With PBEsol, we obtain for Sb substituting for Bi in Y4Bi3 (I-43d) (1 in 12) an energy of substitution of -0.56 eV.

Calculations on Ba2SrFeSn2O9 (P3m1, no. 156) with r2SCAN yield a mass density of 6.688 g/cm^3, an average nearest-neighbour interatomic distance of 2.156 angstrom, a cell length a of 5.717 angstrom, a c of 7.013 angstrom, an average nearest-neighbor distance around Sr (CN = 12) of 2.839 angstrom and an average nearest-neighbor distance around Ba (CN = 12) of 2.872 angstrom.

Calculations on the Zr-Ni-Al compound Zr2NiAl8 (P4/mmm, no. 123) with LDA yield a DOS near EF (about ±0.4 eV) of 0.384 states/eV per atom.

With r2SCAN, we obtain for the Ti-Co-Pt-Al compound TiCoPt2Al2 (Pm, no. 6) a cell length a of 3.854 angstrom, a cell parameter along the b axis of 3.923 angstrom, a c of 5.870 angstrom, a mass density of 10.91 g/cm^3, an average nearest-neighbour interatomic distance of 2.574 angstrom and an average nearest-neighbor distance around Co (CN = 12) of 2.675 angstrom.

With PBEsol, we obtain for Hf_Pt in L12 FePt3 (site fraction 1/24) (remark: not the ground state) a cell length a of 3.869 angstrom, a mean distance between the dopant and its 12 nearest neighbours of 2.753 angstrom and a relative change in volume per atom of 0.867 %.

Calculations on the silver indium titanium selenide Ag3InTiSe4 (P-43m, no. 215) with SCAN yield an average electron effective mass of 1.20 m_0.

Calculations on Ag_Fe (site 1 of 6) in Fe-Co-Ni compound Fe6CoNi3 (P4mm, no. 99) (Ag doping level: 16.7%) with r2SCAN yield a total spin magnetic moment of the cell of 18.61 μB and a maximum spin magnetic moment on a single atom of 3.088 μB.

Calculations on Ga3Al2As3Sb2 (Cm, no. 8) with r2SCAN yield a formation enthalpy of -0.40 eV atom⁻¹.

Calculations on a sheet of KSnFBr2 (P21/m) (2 layers) with HSE06+D3 yield a calculated lowest direct bandgap of 3.966 eV.

With PBEsol, we obtain for neutral Sb_In (site 3 of 6) in In6Ga2As7Sb (Cm, no. 8) (48-atom supercell, referenced to the pure elements) a defect formation enthalpy ΔHf of 1.77 eV.

With PET-MAD-S 1.6 (machine-learned potential), we obtain for Ga2S2Te (I41md) a formation enthalpy of -0.73 eV atom⁻¹.

Calculations on the La-Pd compound LaPd7 (Fm-3m, no. 225) with LDA yield a DOS near EF (about ±0.4 eV) of 1.115 states/eV per atom.

Calculations on Hf3CrAl2C2 (P3m1) with HISS yield a maximum spin magnetic moment on a single atom of 2.591 μB.

With r2SCAN, we obtain for a (010)-oriented surface of Mn-Fe-Co compound Mn3Fe2Co (Cmm2, no. 35) (5.9 Å thick) a calculated E_gap of 0.00 eV.

Calculations on the (001) surface of TlMnCl3 (Pnma) (21.7 Å film) with EV93 yield a maximum spin magnetic moment on a single atom of 4.504 μB.

With HSE06, we obtain for neutral N_i in Al6NAsSb4 (C2, no. 5) (supercell size: 36 atoms) a calculated largest energy gap near the Fermi level of 0.272 eV and a calculated E_LUMO − E_HOMO of 0.000 eV.

With r2SCAN, we obtain for the Ti-Co-Al compound TiCo3Al2 (P4/mmm, no. 123) a magnetization M of 0.21 μ_B/atom.

Calculations on the magnesium cadmium zinc telluride MgCdZn4Te6 (P3m1, no. 156) with r2SCAN yield a calculated largest energy gap near the Fermi level of 1.473 eV and a calculated E_LUMO − E_HOMO of 1.473 eV.

Experiment gives WO3 (P21/c) a band gap of 2.8 eV (n-type). With DD-PBE0, we obtain for ReO3-type WO3 a calculated largest energy gap near the Fermi level of 1.463 eV and a calculated E_LUMO − E_HOMO of 1.463 eV.

With HSE06, we obtain for neutral V_O (6-fold site) in calcium molybdenum oxide Ca6MoO8 (Fm-3m, no. 225) (supercell size: 30 atoms) a DOS near EF (about ±0.4 eV) of 0.087 states/eV per atom, a spin polarisation in the vicinity of the Fermi level of 72.99 %, a total spin magnetic moment of the cell of 4 μB and a maximum spin magnetic moment on a single atom of 1.309 μB.

With r2SCAN, we obtain for a neutral Mn vacancy in MnTiF6 (Fm-3m) (32-atom cell, from the pure elements) a defect formation enthalpy ΔHf of 7.15 eV.

With r2SCAN, we obtain for a (110)-oriented surface of Y-Sc-Rh-Pt compound YScRhPt (P4mm, no. 99) (7.0 Å thick) (remark: doubtful) a DOS near EF (about ±0.2 eV) of 0.654 states/eV per atom.

With HSE06, we obtain for neutral V_Cu (site 2 of 2) in ordered Cu3In0.5Ga0.5 (P-6m2, no. 187) (supercell size: 24 atoms) a DOS near EF (about ±0.4 eV) of 0.264 states/eV per atom.

With PBEsol, we obtain for neutral V_C (next to 3 Cr and 3 Ti) in titanium chromium carbide Ti3CrC4 (R-3m, no. 166) (supercell size: 32 atoms) a DOS near EF (about ±0.4 eV) of 0.371 states/eV per atom, a spin polarisation in the vicinity of the Fermi level of 13.50 %, a total spin magnetic moment of the cell of 1.031 μB and a maximum spin magnetic moment on a single atom of 0.952 μB.

With r2SCAN, we obtain for YZr2N3 (I4/mmm) a cell length a of 3.311 angstrom, a c of 14.01 angstrom, a mass density of 6.774 g/cm^3, an average nearest-neighbour interatomic distance of 2.284 angstrom and a shortest nearest-neighbor distance of 2.256 angstrom.

With PBEsol, we obtain for Pb substituting for Bi in a sheet of MgBi2Te4 (1 in 8) (remark: doubtful: it includes the strain energy of another functional's geometry) an energy of substitution of 0.33 eV.

With PBEsol+DMFT, we obtain for a (100)-oriented slab of Ta-Co-Ni compound TaCoNi2 (roughly 7 Å in thickness, outermost Co sites occupied by Mn) a maximum dynamically screened moment of a d shell in the paramagnetic state of 3.599 μB and a max. d-shell μ_inst of 3.733 μB.

With WC, we obtain for LiScAuAl (F-43m) a calculated lowest direct bandgap of 1.073 eV.

With r2SCAN0, we obtain for N_O (site 3 of 3) in vanadium oxide V2O5 (P21/c, no. 14) (N doping level: 10%) a calculated E_LUMO − E_HOMO of 3.033 eV, a total spin magnetic moment of the cell of 1 μB and a maximum spin magnetic moment on a single atom of 0.694 μB.

With PBEsol+D3, we obtain for neutral V_P (next to 3 Al and 1 Ga) in ordered Ga0.5Al0.5P (P3m1, no. 156) (supercell size: 36 atoms) a total spin magnetic moment of the cell of 0.926 μB and a maximum spin magnetic moment on a single atom of 0.119 μB.

In the lab, undoped LiH3Se2O6 (Pc) shows an optical gap of 4.9 eV (single crystal, 298 K, approximate value, optical absorption edge). With HSE06, we obtain for neutral V_O (site 3 of 6) in LiH3Se2O6 (Pc, no. 7) (supercell size: 48 atoms) a calculated largest energy gap near the Fermi level of 4.623 eV and a calculated E_LUMO − E_HOMO of 4.623 eV.

Experimentally, bulk V (Im-3m) has a band gap of 0 eV (a metal, no gap). With HSE06, we obtain for a (001)-oriented surface of V (Pm-3n, no. 223) (6.5 Å thick) a calculated E_gap of 0.00 eV.